First-principles data

We ran r²SCAN on Ag11CuSn4 (space group Fmm2) (biaxially strained by +3% in the (010) plane, cell otherwise fixed) and found that its N(E) within ~0.4 eV of EF is 0.257 states/eV per atom, its strain-induced change in total energy is 18.54 meV atom⁻¹ and its mean in-plane stress (negative in compression) is 4.921 GPa. When Mg3SSeTe (space group Imm2) is calculated with GGA-PBE, the lowest ω_opt(Γ) (< 0 if imaginary) is 51.36 cm^-1. When Ti3AgS3 (space group P63/mmc) is calculated with LDA, the ΔEf is -0.96 eV/atom. We ran LDA on spinel Y2CdS4 (space group Fd-3m) (remark: doubtful: the differences between the cells may be largely numerical noise or rounding) and found that its electron band mass is 0.21 m₀. When SnGeSeTe (space group Pmm2) is calculated with PET-MAD-S 1.6 (machine-learned potential), the ΔEf is -0.18 eV/atom. We ran SevenNet-0 (machine-learned potential) on B6P3AsSb2 (space group Pm) and found that its Debye temperature from elastic constants is 448.7 K. We ran GGA-PBEsol on CdHgSe2 (space group P3m1) and found that its lattice constant a is 4.322 Å, its length of lattice vector c is 7.048 Å, its ρ is 6.859 g/cm³ and its average nearest-neighbour interatomic distance is 2.642 Å. We ran optB86b-vdW on Co2ZrSnH6 (space group Amm2) (spin-unpolarized) and found that its calculated band gap is 0.00 eV. When HfZr2VO8 (space group I-42m) is calculated with GGA-PBEsol, the ΔEf is -3.26 eV/atom. We ran WC on GaAlBAs3 (space group P3m1) (ε_biax = +0.8% in the (0001) plane) (remark: doubtful: the gap is so narrow that the bands may be crossed or inverted) and found that its calculated Eg^dir is 0.094 eV. In experiments on TiFeO3 (R-3), the volume is 10.53 Å³/atom (diffraction). When perovskite TiFeO3 (space group Pnma) is calculated with GGA-PBEsol (remark: not the ground state), the mean atomic volume is 9.8 Å^3/atom. We ran GGA-PBE on Ti5V2Ag21 (space group P-3m1) and found that its largest local magnetic moment (spin contribution) is 2.650 Bohr magnetons.